1. HfPN3 in Amm2, As substituting for P, 1 in 6: DFT-LDA computed largest energy gap near the Fermi level 0.626 eV, computed HOMO-LUMO gap 0.626 eV
2. 2H-WSSe, nanosheet, 2-layer stack: rev-vdW-DF2 (remark: doubtful) ionisation energy 5.9 eV
3. (10-10)-oriented wurtzite ZnS surface, 13.1-Å-thick slab: DFT (PBE) (remark: doubtful: it includes the strain energy of another functional's geometry) specific surface energy 0.4 J/m2
4. WMoTe4 in Cm, nanosheet, 1L: DFT-LDA ionisation energy 5.1 eV
5. (1 1 0)-oriented B2 PdAl surface, 4.4-Å-thick slab: DFT (PBEsol) (remark: doubtful: it includes the strain energy of another functional's geometry) specific surface energy 1.6 J/m2
6. zinc blende GaN in F-43m: DFT (PBEsol) K0 188 GPa [expt.: GaN (P63mc): bulk modulus = 210 GPa (isotropic average of measured elastic constants)]
7. CoNi2Si6 in P-3m1, neutral Si on the Ni site (SiNi), relative to the pure elements, supercell of 36 atoms: DFT (PBEsol) (remark: doubtful) defect formation enthalpy ΔHf 3.2 eV
8. (0 0 1)-oriented SnZnSi2O6 surface in C2/c, 10.2-Å-thick slab: r2SCAN meta-GGA computed band gap 3.2 eV
9. SnGeSi2O8 in Cmm2, neutral Sn on the Si site (SnSi) (site 1 of 2), 24 atoms/cell: DFT (PBEsol) average displacement of first-nearest-neighbor atoms away from the defect site 0.168 Å, max. displacement of host atoms 0.215 Å
10. Sc2AlN3 in C2/m: MACE-MPA-0 (machine-learned potential) enthalpy of formation -1.6 eV atom⁻¹
11. KNa5Sb2 in P3m1: DFT (PBEsol) enthalpy of formation -0.4 eV atom⁻¹
12. NbC in I4/mmm, S substituting for C, under +1.6% of biaxial strain in the (001) plane, 12.5% S: DFT (PBEsol) density of electronic states g(E) within roughly 0.4 eV on either side of the Fermi level 0.310 states/eV per atom